First-principles data

- Ba3As2S8 (P-3m1), +0.75% (0001) biaxial strain: DD-r2SCANH calculated bandgap 2.8 eV
- Pd2S (P63/mmc): HSE06 hybrid DFT calculated bandgap 0.0 eV
- Sn2ZrHfS8 (P2/m), +6.75% shear deformation between [100] and [010]: PBEsol0 calculated bandgap 1.6 eV
- FeCo2Sn (P4/mmm), -1.6% biaxial strain in the (001) plane: DFT-LDA calculated bandgap 0.0 eV
- zinc-blende CoN, under biaxial strain of +2% in the (110) plane, other dimensions fixed: BLYP calculated bandgap 0.0 eV
- AuGaSe2 (P42/m): M06-SX calculated bandgap 3.7 eV
- Sb4S3Se3, ultrathin sheet, in-plane εxx = εyy = +2%: r2SCAN meta-GGA calculated bandgap 1.2 eV
- AlInSbAs (Pmm2): GW (G0W0@PBE) calculated bandgap 0.7 eV
- Hg4Mg2SSe5 (P3m1), -1% (0001) biaxial strain: DFT (PBEsol) calculated bandgap 0.0 eV
- C5H10N2Te2 (C2/c), 4 GPa: r2SCANh calculated bandgap 1.8 eV
- CO2 (Pbcn), 6 GPa: GW (G0W0@HSE06) calculated bandgap 10.9 eV
- Sn2SeTe (Pmn21): HSE06 hybrid DFT calculated bandgap 0.8 eV
- V4Hf3N7 (C2/m): PBEsol+DMFT calculated bandgap 0.0 eV
- CrV3N4 (R-3m): SCAN+rVV10 (remark: doubtful) calculated bandgap 0.0 eV
- Sn3In3Ag4 (P2/c): HSE06 hybrid DFT calculated bandgap 0.0 eV
- NbRbCl6 (C2/m): vdW-DF-C09 calculated bandgap 1.7 eV
- NbLuN2 (P63/mmc): WC (remark: doubtful: the gap is so narrow that the bands may be crossed or inverted) calculated bandgap 0.0 eV
- B2 AlNi (Pm-3m): r2SCAN-L calculated bandgap 0.0 eV [measured: band gap 0 eV (CsCl structure, metallic, no gap)]
- bcc Nb, -0.8% (110) biaxial strain: HISS+SOC calculated bandgap 0.0 eV [measured: unstrained Nb (Im-3m): band gap 0 eV (a metal, no gap)]
- C10H6S2 (P-1), 0.5 GPa: HSE06+D3 calculated bandgap 3.3 eV
- Al6Pt2CoRu (P3m1): HSE12 calculated bandgap 0.0 eV
- Sn3Ni3Ag (Cm): HSE06 hybrid DFT calculated bandgap 0.0 eV
- Ga3ZnIr4 (P4/mmm): DFT (PBEsol) calculated bandgap 0.0 eV
- CsHSb2MoO9 (P21/c), at the lattice parameters of CsHP2MoO9: HSE06 hybrid DFT calculated bandgap 3.9 eV
- PtCo2PdGe2 (Amm2), 3 GPa: HSE12s calculated bandgap 0.0 eV
- Be4Cd2Se3Te3 (P3m1): HSE06 hybrid DFT calculated bandgap 1.3 eV
- 1T-TiSe2 (P-3m1), uniaxial strain ε = +1.5% along [1-100]: HSE06+D3(BJ) calculated bandgap 0.0 eV [measured: unstrained TiSe2 (1T, normal state (1x1x1), P-3m1): band gap 0.08 eV (300 K, ARPES)]
- TiZrPb2O6 (Pmm2), -0.75% (001) biaxial strain: PBE0 calculated bandgap 4.1 eV
- chalcopyrite SnZnAs2 (I-42d): r2SCAN50 calculated bandgap 2.7 eV [measured: band gap 0.65 eV]
- Al2Ga2NAs3 (P-4m2): HSE06 hybrid DFT calculated bandgap 1.2 eV
- Fe3CoMn2 (C2/m), -1.6% biaxial strain in the (001) plane: DFT (PBEsol) (remark: doubtful) calculated bandgap 0.0 eV
- Pb6Sn2Se6TeS (Imm2): optPBE-vdW (remark: doubtful: the gap is so narrow that the bands may be crossed or inverted) calculated bandgap 0.1 eV